According to PBEsol+U, CdMg4SSe4 [Imm2] has a volume of 25.8 Å³ per atom.
At the GFN1-xTB (tight binding) level, GaP (biaxially strained by +2.4% in the (001) plane) shows a volume of 23.1 Å³ per atom. When unstrained GaP (F-43m) is measured, the volume is 20.24 Å³/atom (diffraction).
At the GGA-PBE level, CaMnO3 [Pnma] (ferromagnetic (110) sheets with alternating magnetization) shows a volume of 10.5 Å³ per atom.
At the PET-OMAD-S (machine-learned potential) level, HfZrTi2Si8 [Cm] (biaxially strained by -0.5% in the (001) plane) shows a volume of 14.9 Å³ per atom.